Compound, Space group, System, Method, Result, observed
Ta₂O₅, "Pmmn, no. 59", +3% uniaxial strain along [010], GAM, volume 14 Å³ per atom, unstrained Ta2O5 (Pmmm): volume = 12.73 Å³/atom (diffraction)
face-centered cubic Au, -, -, WC, "density of states within about 0.2 eV of the Fermi level 0.278 states/eV per atom; mean Fermi velocity 13.76 10⁵ m/s; Drude plasma energy (mean over directions) 9.011 eV; resistivity times mean free path, ρλ (mean over directions) 8.440 10⁻¹⁶ Ω m²", plasma energy = 9 eV
ordered In₀.₂₅Ga₀.₇₅As, "Pm, no. 6", -, r²SCAN, volume 24 Å³ per atom, -
UNBr, "P4/nmm, no. 129", -, HSE06, net moment 0.7 μB per atom, -